DFT results

r²SCANh predicts that PbS₂O₆ (space group R3̄) has a computed band gap of 5.11 eV.

GGA-PBE predicts that CuRbO (space group R3̄c) has a net magnetic moment of 0.00 μB/atom.

HSE gives BaBeSi2Te6 (space group P1) a computed least direct gap of 2.07 eV.

GGA-PBE predicts that TaMnO₄ (space group Pc) has a net magnetic moment of 0.00 μB/atom.

GGA-PBE predicts that Y2NHCl2 (space group Ibam) has a computed least direct gap of 2.67 eV.

r²SCAN+rVV10 gives ScRbI₃ (space group Pnma) a formation energy of -1.41 eV/atom.

r²SCAN+rVV10 gives NiAc₆I₁₀ (space group P1̄) a volume of 45.1 Å³/atom.

the RPA on formation and cohesion (on PBE's orbitals) gives CeNH (space group R3̄m) a formation energy by the RPA of -1.06 eV per atom.

r²SCAN gives AlBeNi₄Si₄ (space group P3̄m1) a formation energy of -0.44 eV/atom.

Experimentally, CoO (Fm-3m) has a volume of 9.71 Å³/atom (diffraction). r²SCAN+U gives CoO (space group P6₃/mmc) a volume of 9.7 Å³/atom.

r²SCAN predicts that Ir₂Yb (space group Fd3̄m) has a net magnetic moment of 0.00 μB/atom.

r²SCAN gives MoH₂ (space group P6₃mc) a net magnetic moment of 0.00 μB/atom.

optB86b-vdW predicts that AuPS₄ (space group P1̄) has a formation energy of -0.14 eV/atom.

Experimentally, K3VO4 (I-42m) has a volume of 17.82 Å³/atom (diffraction). r²SCAN+D3 gives K3VO4 (space group I-42m) a volume of 18.1 Å³/atom.

r²SCAN predicts that Sn₃HgIr₂Eu₂ (space group Cm) has a volume of 23.1 Å³/atom.

r²SCAN predicts that VNaO₂ (space group I4₁/a) has a formation energy of -2.37 eV/atom.